In the lab, K2OsO2Cl4 (I4/mmm) shows a = 6.991, c = 8.752 Å (tetragonal, X-ray diffraction) and a density of 3.42 g/cm³. Calculations on K₂OsO₂Cl₄ in I4/mmm with HSE06 yield an a of 7.130 Å, a cell parameter along the c axis of 8.846 Å, a volumetric mass density of 3.266 g cm⁻³, a mean nearest-neighbour distance of 2.382 Å and a mean nearest-neighbour distance of Cl of 2.392 Å.
With r2SCAN, we obtain for In3AlSbAs3 in Pmm2 (at 2 GPa) an a of 4.288 Å, a b of 4.265 Å, a cell parameter along the c axis of 12.12 Å, a volumetric mass density of 5.380 g cm⁻³, a mean nearest-neighbour distance of 2.587 Å and a Sb-site bond length averaged over the 4 nearest neighbours of 2.691 Å.
Calculations on Y₃Ag₂In in P4/mmm with r2SCAN yield an a of 3.644 Å, a cell parameter along the c axis of 11.19 Å, a volumetric mass density of 6.675 g cm⁻³ and a mean nearest-neighbour distance of 3.157 Å.
With HSE06, we obtain for InGa₂As₂P in Cm an a of 7.034 Å, a b of 4.066 Å, a cell parameter along the c axis of 10.01 Å, a volumetric mass density of 5.046 g cm⁻³, a mean nearest-neighbour distance of 2.469 Å and an average distance from Ga to its 4 nearest neighbors of 2.463 Å.
With r²SCAN+D3(BJ), we obtain for VF₂Cl₂ in P2/c (at 4.5 GPa) an a of 4.662 Å, a b of 7.222 Å, a cell parameter along the c axis of 4.729 Å, a volumetric mass density of 3.348 g cm⁻³ and a mean nearest-neighbour distance of 1.970 Å.
With HSE06, we obtain for CsKNa2Te2 in P4mm (-1.2% biaxial strain in the (110) plane) an a of 5.198 Å, a cell parameter along the c axis of 8.374 Å, a volumetric mass density of 3.473 g cm⁻³, a mean nearest-neighbour distance of 3.337 Å, a shortest K–X distance (X in the first shell) of 3.753 Å and a first-shell K bond distance (max.) of 3.873 Å.
With r2SCAN, we obtain for InGa3N2As2 in P3m1 an a of 3.649 Å, a cell parameter along the c axis of 12.31 Å, a volumetric mass density of 5.869 g cm⁻³ and a mean nearest-neighbour distance of 2.160 Å.
With r2SCAN, we obtain for Hf₃ZrC₂N₂ in Pmm2 an a of 3.256 Å, a b of 4.590 Å, a cell parameter along the c axis of 6.530 Å, a volumetric mass density of 11.55 g cm⁻³ and a mean nearest-neighbour distance of 2.274 Å.
Calculations on SnGeSi₄ in P3m1 with r2SCAN yield an a of 4.001 Å, a cell parameter along the c axis of 19.72 Å, a volumetric mass density of 3.690 g cm⁻³, a mean nearest-neighbour distance of 2.410 Å, a shortest Si–X distance (X in the first shell) of 2.344 Å and a first-shell Si bond distance (max.) of 2.599 Å.
Calculations on Ta₅V in P4/mmm (-3% uniaxial strain along [110]) with r2SCAN yield an a of 3.224 Å, a cell parameter along the c axis of 9.926 Å, a volumetric mass density of 15.40 g cm⁻³, a mean nearest-neighbour distance of 2.756 Å, a shortest Ta–X distance (X in the first shell) of 2.706 Å and a first-shell Ta bond distance (max.) of 3.433 Å.
With r2SCAN, we obtain for HgZn₃S₂Te₂ in R3m an a of 4.133 Å, a cell parameter along the c axis of 41.19 Å, a volumetric mass density of 5.854 g cm⁻³ and a mean nearest-neighbour distance of 2.466 Å.
With r2SCAN, we obtain for Ga₂AlNP₂ in I4̄m2 (+1.5% uniaxial strain along [001]) an a of 3.631 Å, a cell parameter along the c axis of 15.59 Å, a volumetric mass density of 3.916 g cm⁻³, a mean nearest-neighbour distance of 2.198 Å, a shortest P–X distance (X in the first shell) of 2.317 Å and a first-shell P bond distance (max.) of 2.322 Å.
Measurements on BiAlO3 (R3c) find a = 5.375, c = 13.391 Å (powder) and a density of 8.201 g/cm³ (perovskite, from unit-cell volume). Calculations on rhombohedral BiAlO₃ with r2SCAN yield an a of 5.372 Å, a cell parameter along the c axis of 13.35 Å, a volumetric mass density of 8.476 g cm⁻³, a mean nearest-neighbour distance of 1.956 Å, a shortest O–X distance (X in the first shell) of 1.873 Å and a first-shell O bond distance (max.) of 1.980 Å.
Calculations on Ca2Au in Cmce with r2SCAN yield an a of 4.438 Å, a b of 7.046 Å, a cell parameter along the c axis of 13.06 Å, a volumetric mass density of 4.508 g cm⁻³, a mean nearest-neighbour distance of 2.923 Å and a shortest Ca–X distance (X in the first shell) of 2.923 Å.
Measurements on W2N3 (P63/mmc) find a = 2.89, c = 15.286 Å. With rVV10, we obtain for W2N3 in P63/mmc an a of 2.934 Å, a cell parameter along the c axis of 15.49 Å, a volumetric mass density of 11.78 g cm⁻³ and a mean nearest-neighbour distance of 2.073 Å.
Calculations on KNa₂Au₃As₂ in R3̄m with HSE06 yield an a of 5.901 Å, a cell parameter along the c axis of 19.60 Å, a volumetric mass density of 6.959 g cm⁻³, a mean nearest-neighbour distance of 2.786 Å and an average distance from As to its 3 nearest neighbors of 2.518 Å.